{"compound": "Ag2TaNbO6", "space_group": "R3", "system": "+4.5% biaxial strain in the (0001) plane", "method": "HSE06@PBE", "calculated band gap Eg [eV]": 3.48}
{"compound": "niobium(IV) oxide (NbO2)", "space_group": "Pa-3, no. 205", "method": "r²SCAN", "calculated band gap Eg [eV]": 0.00, "lab value": "NbO2 (I41/a): band gap 0.88 eV"}
{"compound": "magnesium dichloride (MgCl2)", "space_group": "P63/mmc, no. 194", "method": "GGA-PBEsol", "calculated band gap Eg [eV]": 3.47, "lab value": "MgCl2 (R-3m): band gap 7.5 eV (estimated from Cl K X-ray emission and absorption spectra)"}
{"compound": "ordered InTe0.5S0.5", "space_group": "Fmmm, no. 69", "system": "uniaxially strained by -0.8% along [001]", "method": "PBE0", "calculated band gap Eg [eV]": 0.86}
{"compound": "ScGa2AlO6", "space_group": "R3, no. 146", "method": "GGA-PBE", "calculated band gap Eg [eV]": 3.68}
{"compound": "LN (LiNbO3)", "space_group": "C2/m, no. 12", "system": "uniaxially strained by -0.8% along [010]", "method": "LDA", "calculated band gap Eg [eV]": 3.34, "lab value": "unstrained LiNbO3 (R3c): optical gap 3.78 eV (single crystal, indirect, non-reduced crystal, optical absorption)"}
{"compound": "MoSSe", "space_group": "P-3m1", "method": "LDA", "calculated band gap Eg [eV]": 0.49, "lab value": "MoSSe (P3m1): optical gap 1.68 eV (film, 1 layer, photoluminescence)"}
{"compound": "ordered Mg0.5Zn0.5SnO3", "space_group": "R3, no. 146", "system": "(11-20) plane strained biaxially by +3%, remaining dimensions unchanged", "method": "GGA-PBE", "calculated band gap Eg [eV]": 1.58}
{"compound": "Sc2PbS4", "space_group": "Pnma, no. 62", "system": "+3% strain along the [001] axis, no transverse cell relaxation", "method": "mBJ", "calculated band gap Eg [eV]": 2.25}
{"compound": "rhombohedral germanium monoselenide", "method": "GW (G₀W₀@PBE)", "calculated band gap Eg [eV]": 0.55, "lab value": "GeSe (Pnma): band gap 1.0 eV (single crystal, optical absorption)"}
{"compound": "Ag3CdNiSe4", "space_group": "P-43m, no. 215", "system": "uniaxially strained by -0.5% along [001]", "method": "LDA", "calculated band gap Eg [eV]": 0.00}
{"compound": "Mg4TiSiO8", "space_group": "P3m1, no. 156", "method": "rev-vdW-DF2", "calculated band gap Eg [eV]": 4.50}